Computed values

According to r2SCAN+U, MnCrO4 [P1, #1] has a ΔEf of -1.90 eV per atom. According to r2SCAN, LaCeRu4 [F-43m, #216] has a ΔEf of -0.19 eV per atom. According to r2SCAN, Zr5Ge3B [P63/mcm, #193] has a ΔEf of -0.90 eV per atom. According to r2SCAN, CsSnF3 [R3m, #160] has a ΔEf of -2.66 eV per atom. At the r2SCAN level, LuTaO4 [P4/nbm, #125] shows a ΔEf of -3.29 eV per atom. At the r2SCAN+rVV10 level, BaPN2I [C2221, #20] shows a ΔEf of -1.15 eV per atom. At the PBE level, CsLi2Au2 [I4/mmm, #139] shows a ΔEf of -0.32 eV per atom. At the r2SCAN level, La2CuNiO5 [C2/c] shows a ΔEf of -2.45 eV per atom. According to r2SCAN+rVV10, KCuS [Cmcm] has a ΔEf of -0.85 eV per atom. At the r2SCAN+rVV10 level, Ge7Te2I10 [P-3m1, #164] shows a ΔEf of -0.25 eV per atom. According to PBE, RbDyZnTe3 [Cmcm, #63] has a ΔEf of -1.09 eV per atom. At the optB86b-vdW level, hexagonal GeSb2Te4 [R-3m] shows a ΔEf of -0.11 eV per atom. When GeSb2Te4 (R-3m) is measured, the formation enthalpy is -79.14 kJ/mol (layered tetradymite-like, 298 K, silver-saturated, extrapolated from 455-505 K, EMF of galvanic cells). According to r2SCAN, CsHf2Se6 [Immm, #71] has a ΔEf of -1.30 eV per atom. According to r2SCANh, Cs2NbOBr5 [I4mm, #107] has a ΔEf of -1.84 eV per atom. According to r2SCAN, NaZn2InS4 [R-3m] has a ΔEf of -1.02 eV per atom. According to r2SCANh, Zn3SiSb2Te2 [P-4m2, #115] has a ΔEf of -0.31 eV per atom. According to PBE, FeHfTa4O13 [Cm] has a ΔEf of -2.72 eV per atom. According to r2SCAN+rVV10, MnZnSb [P21/m, #11] has a ΔEf of -0.13 eV per atom. At the r2SCAN+rVV10 level, KTlSe2 [I-4m2, #119] shows a ΔEf of -0.76 eV per atom. At the r2SCAN+rVV10 level, Li2SnS3 [C2/m, #12] shows a ΔEf of -1.07 eV per atom. At the r2SCAN level, RbSCN [Cm] shows a ΔEf of -0.50 eV per atom. When RbSCN (Pbcm) is measured, the formation enthalpy is -226 kJ/mol (298 K). At the r2SCAN level, Rb2BiF5 [Cmcm, #63] shows a ΔEf of -2.80 eV per atom. According to HSEsol, AgSn2SbSe4 [R-3m, #166] has a ΔEf of -0.30 eV per atom. At the r2SCAN+rVV10 level, LuBiSe3 [C2/m, #12] shows a ΔEf of -1.24 eV per atom. According to r2SCAN, Cs2TlScF6 [Fm-3m] has a ΔEf of -3.34 eV per atom. According to LDA, TiZn [P4/mmm, #123] has a ΔEf of -0.23 eV per atom. At the HSE06 level, BiOF [I4/m] shows a ΔEf of -1.72 eV per atom. At the r2SCAN+D4 level, (C4N2Cl4)(Cl2) [C2/m, #12] shows a ΔEf of -0.05 eV per atom. At the r2SCAN+U level, NiCl2 [Pnnm] shows a ΔEf of -0.97 eV per atom. Experiment gives NiCl2 (R-3m) a formation enthalpy of -75.5 kcal/mol (298 K). At the r2SCAN+rVV10 level, BrCl [P-1, #2] shows a ΔEf of -0.05 eV per atom. At the r2SCAN+D4 level, Sb2O3 [Pccn] shows a ΔEf of -1.44 eV per atom. As measured, it has a formation enthalpy of -708.7 kJ/mol (298 K, assessed thermochemical value). According to r2SCAN+rVV10, ordered PbSe0.5S0.5 [R-3m, #166] has a ΔEf of -0.67 eV per atom.